Within r2SCAN+D3(BJ), AlBi₃Se₆ (space group R3m) is found to have a lowest Γ-point phonon frequency excluding acoustic modes (imaginary reported as negative) of 15.97 cm-1. Al₈P₄As₃Sb (space group P3m1) (-1.5% uniaxial strain along [11-20]) was studied in HSE, where its calculated band gap equals 0.74 eV. Within r²SCAN, zincblende mercury telluride (+1.5% biaxial strain in the (110) plane) (remark: doubtful: two programs disagree under PBEsol) is found to have a mean phonon thermal conductivity κ_ph at a temperature of 300 K of 1.356 W m-1 K-1 and a mean κ_lat of the monoisotopic crystal at T = 300 K of 1.358 W m-1 K-1. Measurements on unstrained HgTe (F-43m) find a thermal conductivity of 0.02 W/(cm K), or 2 W/(m K). Rh₂IrTe₃S₆ (space group C2/m) was studied in r²SCAN, where its average DOS within approximately ±0.4 eV of the Fermi level equals 0.291 states/eV per atom, its arithmetic mean of the Voigt and Reuss shear moduli equals 12.58 GPa, its VRH Young's modulus equals 36.18 GPa, its highest Γ-point phonon frequency of the simulation cell equals 377.8 cm-1, its Poisson's ratio (Voigt–Reuss–Hill average) equals 0.438 and its polycrystalline longitudinal sound velocity equals 4.246 km s⁻¹. Within WC, CuPt-ordered AlGaAs₂ (at 1 GPa) is found to have a calculated band gap of 0.85 eV. Within GGA-PBEsol, Al₃IrTi₂ (space group R3̄m) is found to have an average DOS within approximately ±0.2 eV of the Fermi level of 0.778 states/eV per atom, an arithmetic mean of the Voigt and Reuss shear moduli of 101.9 GPa, a VRH Young's modulus of 251.2 GPa, an elastic modulus C11 of 271.2 GPa, an elastic modulus C12 of 82.09 GPa and an elastic modulus C13 of 96.66 GPa. Within r²SCAN, Fe6InPb5 (space group Imm2) is found to have a magnetization M of 1.32 Bohr magnetons per atom. RhIrBaP₂ (space group I4̄m2) was studied in r2SCAN-L, where its formation energy equals -0.96 eV/atom. SrGeP2O8 (space group C2/m) was studied in r²SCAN, where its calculated density equals 3.971 g cm⁻³, its nearest-neighbor distance averaged over all atoms equals 1.645 Å, its length of lattice vector a equals 7.851 Å, its unit cell dimension b equals 5.091 Å, its c-axis lattice parameter equals 7.349 Å and its conventional unit cell angle β equals 94.30 deg. Within r²SCAN, Ta2O5 (space group Pmmn) (+4.5% biaxial strain in the (001) plane) is found to have a d_max from O to its first coordination shell of 2.312 Å and a strain perpendicular to the (001) plane of -0.945 %. Within GAM, AgAlO2 (space group P63/mmc) (-1.5% biaxial strain in the (11-20) plane) is found to have a volume per atom of 11.4 Å3/atom. In the lab, unstrained AgAlO2 (P63/mmc) shows a volume of 11.09 Å³/atom (diffraction). VZr₅C₆ (space group P3̄m1) was studied in GGA-PBEsol, where its lowest Γ-point phonon frequency excluding acoustic modes (imaginary reported as negative) equals 98.12 cm-1, its phonon-limited basal-plane resistivity at 300 K equals 130.9 micro-ohm cm, its phonon-limited electrical resistivity ρ_c at 300 K equals 112.1 micro-ohm cm, its λ equals 0.769 and its electron mean free path at 300 K equals 2.711 nm.